{"compound": "Cd3BeSe4", "space_group": "P-43m", "method": "HSE06", "computed band-gap energy [eV]": 2.07}
{"compound": "ordered MoTe1.5Se0.5", "space_group": "P21/m, monoclinic", "method": "r2SCAN+rVV10", "cell volume per atom [Å^3/atom]": 24.5}
{"compound": "NZr3", "space_group": "P63/mmc, hexagonal", "system": "(10-10) facet", "method": "r2SCAN", "surface energy γ [J m-2]": 1.78}
{"compound": "O4ScV", "space_group": "P2/c, monoclinic", "method": "a learned potential, on a structure that the potential relaxed and DFT didn't", "equilibrium volume V0 from ML force field relaxation only (no DFT relaxation) [Å^3/atom]": 10.07, "MLIP formation energy (MLIP-relaxed structure, no DFT relaxation) [eV/atom]": -3.041, "MLP-predicted formation energy with respect to competing phases for a structure relaxed by the MLP only, without DFT [meV atom⁻¹]": 39, "lab value": "O4ScV (I41/amd): volume = 11.79 Å³/atom (296 K, diffraction)"}